First-principles data

formula; space group; case; method; remark; result; experiment
2H-SiGe; -; P = 2 GPa; Tersoff (force field); -; lowest optical phonon at the zone centre (negative if imaginary) 126.2 cm⁻¹; -
MgZn3Te4; P-43m; -; DFT-LDA; doubtful: it includes the strain energy of another functional's geometry; formation energy -0.50 eV/atom; -
tetragonal C5 Si4 Ti1; I-4, tetragonal; -; DFT (PBEsol); without LO-TO splitting; highest zone-center phonon 809 cm-1; -
monoclinic Ag2 Ba1 Bi2 Ca1; C2/m, monoclinic; -; DFT (PBEsol); -; "lattice constant a 8.442 Å; lattice constant b 4.876 Å; lattice constant c 8.306 Å; density 7.879 g/cm³; mean distance to the nearest neighbour 3.028 Å; mean distance from Ag to its 3 nearest neighbours 2.859 Å"; -
orthorhombic Al1 Bi1 In1 P1; Pmm2, orthorhombic; -; DFT-LDA; -; volume 27.8 Å³/atom; -
cubic Ca4 Ga6 O13; I-43m, cubic; same cell size and shape as Ca4Al6O13; HSE06 hybrid DFT; without LO-TO splitting; highest zone-center phonon 796 cm-1; -
orthorhombic Pt1 S2 Se2 Sn1; Imm2, orthorhombic; -; r2SCAN meta-GGA; -; "lowest optical phonon at the zone centre (negative if imaginary) 66.36 cm⁻¹; mean lattice thermal conductivity at 300 K 11.69 W/(m K); mean lattice thermal conductivity at 300 K with a single isotope of each element 11.98 W/(m K)"; -
monoclinic I6 Mg2 Zn1; C2/m, monoclinic; -; rVV10; -; bulk modulus 21 GPa; -
trigonal Bi1 I6 K1 Sr1; P312, trigonal; -; MACE-MPA-0 (machine-learned potential); -; "elastic constant C44 2.67 GPa; Poisson's ratio (Hill average) 0.349; longitudinal speed of sound in a polycrystal 1.703 km/s; transverse speed of sound in a polycrystal 0.819 km/s; elastic Debye temperature 73.84 K"; -
tetragonal Ta3 V2; I4/mmm, tetragonal; -; DFT (PBEsol); -; "elastic constant C33 288.2 GPa; elastic constant C44 48.12 GPa; Poisson's ratio (Hill average) 0.381; longitudinal speed of sound in a polycrystal 4.476 km/s; transverse speed of sound in a polycrystal 1.965 km/s; elastic Debye temperature 263.1 K"; -
rhombohedral Hg1 S2 Te2 Zn3; R3m, rhombohedral; -; PET-OMat-S (machine-learned potential); -; "elastic constant C44 17.86 GPa; Poisson's ratio (Hill average) 0.317; longitudinal speed of sound in a polycrystal 3.567 km/s; transverse speed of sound in a polycrystal 1.846 km/s; elastic Debye temperature 207.0 K"; -
orthorhombic In1 Mg3 Ni2 Rh2; Fmmm, orthorhombic; -; r2SCAN meta-GGA; -; "density of states within about 0.4 eV of the Fermi level 0.288 states/eV per atom; highest zone-centre vibration of the computed cell 342.0 cm⁻¹; energy of mixing from RhNiMg2 and RhNiIn2 in the P4/mmm structure -67.28 meV/atom"; -
hexagonal B2 Nb4 Sn1 Te1; P-6m2, hexagonal; -; r2SCAN meta-GGA; -; lowest optical phonon at the zone centre (negative if imaginary) 88.12 cm⁻¹; -
rhombohedral Al1 As1 Cd1 Se1; R3m, rhombohedral; -; MN12-L; -; calculated band gap 1.63 eV; -
rock-salt AlAs; Fm-3m; -; PET-OMat-S (machine-learned potential); -; volume 18.7 Å³/atom; AlAs (F-43m): volume 22.67 Å³/atom (diffraction)
Fe5Li; P4/mmm; -; r2SCAN meta-GGA; -; magnetic moment 2.26 μB/atom; -
tetragonal Mg1 Si1 Te4 Tl2; I-42m, tetragonal; uniaxial ε_[100] = +3%, ε⊥ = 0; HSE06 hybrid DFT; -; "mean distance to the nearest neighbour 2.814 Å; shortest distance from Mg to its first shell of neighbours 2.824 Å; longest distance from Mg to its first shell of neighbours 2.824 Å"; -
tetragonal Co2 Cu1 Hf1; P4/mmm, tetragonal; -; optPBE-vdW; -; lowest optical phonon at the zone centre (negative if imaginary) 133.9 cm⁻¹; -
orthorhombic O4 Pb3; Pbam, orthorhombic; uniaxial ε_[010] = +4.5%, ε⊥ = 0; r2SCAN meta-GGA; -; static dielectric constant 24.3; unstrained O4 Pb3 (P42/mbc): static permittivity 17.8
orthorhombic La1 O4 W1; Cmmm, orthorhombic; same cell size and shape as ScWO4; MACE-MPA-0 (machine-learned potential); "doubtful: it relaxed to a cell whose proportions differ from the given one's by over 8%; without LO-TO splitting"; highest zone-center phonon 969 cm-1; -
monoclinic Ag1 Al4 Mg1; C2/m, monoclinic; biaxially strained by +0.8% in the (001) plane; HSE06 hybrid DFT; -; calculated band gap 0.00 eV; -
Ba3AlO; Pm-3m; -; HSE06 hybrid DFT; without LO-TO splitting; highest zone-center phonon 156 cm-1; -
Li6As2O6SeS; R3; -; r2SCAN meta-GGA; -; lowest optical phonon at the zone centre (negative if imaginary) 77.06 cm⁻¹; -
CsSrBr3; Pnma; -; PET-OMat-S (machine-learned potential); without LO-TO splitting; highest zone-center phonon 171 cm-1; -